A sheet of BiSbS3 (Cm) (2 layers) was studied in r2SCAN+D3(BJ), where its mean nearest-neighbour (NN) spacing equals 2.534 Å, its vertical distance between the top and bottom atoms equals 15.97 Å and its avg. interlayer spacing equals 9.284 Å.
A neutral titanium vacancy defect (Vac(Ti)) in TiSnS₃Se (P3m1) (24-site supercell, all Δμ = 0 relative to the elemental phases) was studied in vdW-DF-cx (remark: doubtful: it includes the strain energy of another functional's geometry), where its defect formation enthalpy ΔHf equals 7.09 eV.
Within LAK, Cd₆SeS₂Te₃ (P31m) (remark: doubtful: it includes the strain energy of another functional's geometry) is found to have a Cd₂STe–Cd₂SeTe mixing energy (P3m1 endmembers as reference) of -0.799 meV/atom.
Within r²SCAN, N substituting for S (site 4 of 4) in 8H-ZnS (P63mc) (12.5% N) is found to have a calculated maximum gap around the Fermi energy of 0.739 eV and a calculated HOMO-LUMO gap of 0.000 eV. Measurements on undoped ZnS (8H, P63mc) find a band gap of 3.83 eV.
A 2D sheet of rhombohedral Sb₂Se₃ (3-layer-thick film) was studied in r2SCAN+D3(BJ), where its mean nearest-neighbour (NN) spacing equals 2.827 Å, its vertical distance between the top and bottom atoms equals 26.16 Å and its avg. interlayer spacing equals 9.657 Å.
A neutral tin-on-titanium antisite defect (Sn(Ti)) in Heusler TiFe₂Sn (32-atom supercell) was studied in rSCAN, where its DOS near EF (about ±0.4 eV) equals 0.330 states/eV per atom.
lithium niobium oxide (LiNbO₃) (C2/m) was studied in MACE-MPA-0 (machine-learned potential), where its enthalpy of formation equals -2.59 eV per atom. Measurements on LiNbO3 (hexagonal, R3c) find a formation enthalpy of -1365.2 kJ/mol, or -2.8299 eV/atom (298 K).
Within PBEsol, intermetallic Ni₃Al₄(110) surface (C2/m) (10.8-Å-thick slab) is found to have a work function φ of 4.35 eV.
A lead-for-aluminum substitution (Pb(Al)) in intermetallic TiCo₄Al (F4̄3m) (substituted fraction x = 1/4) was studied in PBEsol, where its energy of substitution equals 2.09 eV.
Within HSE06@PBE, a (001) slab of galena (PbS) (Fm3̄m) (14.7-Å-thick slab) is found to have an E_vac − E_CBM of 3.36 eV. In experiments on PbS (Fm-3m), the electron affinity is 4.6 eV (300 K).
Within PBEsol, WGeSi (C2/m) is found to have a DOS near EF (about ±0.2 eV) of 0.161 states/eV per atom.
Within PBEsol, α-quartz SiO₂(0001) surface (P3₂21) (9.2-Å-thick slab) (remark: doubtful: it includes the strain energy of another functional's geometry) is found to have a surface formation energy of 2.29 J m-2. In the lab, SiO2 (quartz, P3121) shows a mean surface energy of 0.78 J/m² (powder).
A neutral hydrogen interstitial defect (Hᵢ) in WMoS₂Te₂ (P6̄m2) (24-atom supercell) was studied in rev-vdW-DF2, where its largest displacement magnitude among host-lattice atoms equals 0.044 Å.
Within PBE+D4, Ga₂Se₂S (P1) is found to have a reciprocal of the direction-averaged inverse hole effective mass of 0.369 m₀.
Within PBE, nickel aluminum arsenide (Ni₂AlAs) (Pmc2₁) (remark: without LO-TO splitting) is found to have a top zone-centre optical mode of 339 cm^-1.
Within LDA, a 2D sheet of NbSSe (R3m) (3-layer-thick film) (remark: doubtful) is found to have a work function φ of 6.05 eV.
Within PBEsol, the (110) surface of GeSi3 (Pmma) (6.9 Å film, hydrogen-capped) is found to have a valence band maximum below the vacuum level of 5.40 eV.
Si₃C(110) surface (Imm2) (9.7-Å-thick slab) was studied in r²SCAN, where its surface formation energy equals 1.58 J m-2.
Within HSE03, zirconium titanium oxide (ZrTiO₄) (I4̄m2) is found to have a calculated Eg^dir of 3.809 eV. As measured, ZrTiO4 (alloy, Pbcn) has a band gap of 3.65 eV (diffuse reflectance at room temperature).
Sr₄Sc₂TaNbO₁₂ (I4/mmm) was studied in MACE-MPA-0 (machine-learned potential), where its enthalpy of formation equals -3.24 eV per atom.
A (112̄0) slab of indium gallium arsenide (InGaAs₂) (P3m1) (8.4-Å-thick slab) was studied in PBE, where its mean nearest-neighbour (NN) spacing equals 2.519 Å, its distance between the top and bottom atomic planes of the slab equals 7.059 Å and its closest atom–atom distance equals 2.447 Å.
Within WC, intermetallic MnFe₂CoNi₂(001) surface (P2/m) (18.3-Å-thick slab) is found to have a work function φ of 4.72 eV.
A (101) slab of cadmium indium selenide (CdIn₂Se₄) (I4̄2m) (15.9-Å-thick slab) was studied in optB86b-vdW, where its E_vac − E_CBM equals 5.09 eV.
An antimony-for-selenium substitution (Sb(Se)) (site 5 of 7) in Mo₄SSe₇ (Pm) (substituted fraction x = 1/14) was studied in HSE03, where its calculated maximum gap around the Fermi energy equals 0.992 eV and its calculated HOMO-LUMO gap equals 0.000 eV.
Within PBE+D3(BJ), a chlorine-for-sulfur substitution (Cl(S)) in HfSTe (P6̄m2) (substituted fraction x = 1/8) is found to have an energy of substitution of -0.40 eV.
Ge substituting for P in Pt5InP (P4/mmm) (1 in 4) was studied in PET-MAD-S 1.6 (machine-learned potential), where its energy of substitution equals 0.34 eV.
Within PBEsol, SnSiGe2O8 (Immm) is found to have a K0 of 222 GPa.
The (100) surface of GaAl4Sb5 (Imm2) (6.5 Å film) was studied in MACE-MPA-0 (machine-learned potential), where its surface formation energy equals 0.48 J m-2.
Within PBE, a nitrogen-for-oxygen substitution (N(O)) (site 2 of 4) in monoclinic RbTaO₃ (8.33% N substitution) is found to have a cell spin magnetic moment of 1 μB and a max. atomic spin moment ms of 0.818 μB.
Ti₃SeS₂ (P6̄m2) was studied in PBE, where its DOS near EF (about ±0.4 eV) equals 0.376 states/eV per atom.
Within PBE, B1 NbC(001) surface (11.2-Å-thick slab) is found to have a work function φ of 3.69 eV. Experimentally, NbC (Fm-3m) has a work function of 3.8 eV.
Within LDA, a (010) slab of strontium calcium oxide (Sr₃Ca₂O₅) (C2/m) (7.0-Å-thick slab) is found to have a surface formation energy of 1.39 J m-2.